Computed values

[vdW-DF2] rhombohedral barium bismuthate(112̄0) slab (R3̄), 12.4 Å thick film: theoretical Eg^dir = 1.506 eV
[HISS] ScAsSe(001) slab (Pnma), 18.1 Å thick film: theoretical Eg^dir = 1.185 eV
[hybrid DFT (HSE06)] AuAg₂SiSe₄(100) slab (I4̄2m), 11.5 Å thick film: theoretical Eg^dir = 0.441 eV
[HISS] Ga₄TeSeS₂ (Pm), freestanding sheet, 1-layer: theoretical Eg^dir = 2.603 eV
[hybrid DFT (HSE06)] Sr₄PbSe₅(100) slab (I4/m), 19.6 Å thick film: theoretical Eg^dir = 2.493 eV
[HISS+SOC] strontium yttrium tantalate (Sr₂YTaO₆) (P2₁/c), (010) facet, 11.7 Å thick film: theoretical Eg^dir = 5.501 eV [experimental value: bulk Sr2YTaO6 (P21/c): optical gap = 4.7 eV (at room temperature, from the onset of optical absorption)]
[WC] CaBiS2Cl (C2/m), (100) surface, 19.7 Å film: theoretical Eg^dir = 1.202 eV
[HSE12s] ordered Rb₀.₄Na₀.₆Br (C2/m): theoretical Eg^dir = 5.176 eV
[HSEsol] RbK5As2 (P3m1), (11-20) surface, 5.8 Å film: theoretical Eg^dir = 0.403 eV
[SCAN+rVV10] strontium orthosilicate (Sr₂SiO₄) (P2₁/m), (010) facet, 14.2 Å thick film: theoretical Eg^dir = 4.144 eV
[LDA (VWN)] KNa₂P(110) slab (Fm3̄m), 12.7 Å thick film: theoretical Eg^dir = 0.274 eV
[mTASK] AsSeCl (P63mc), sheet, 1 layer: theoretical Eg^dir = 2.731 eV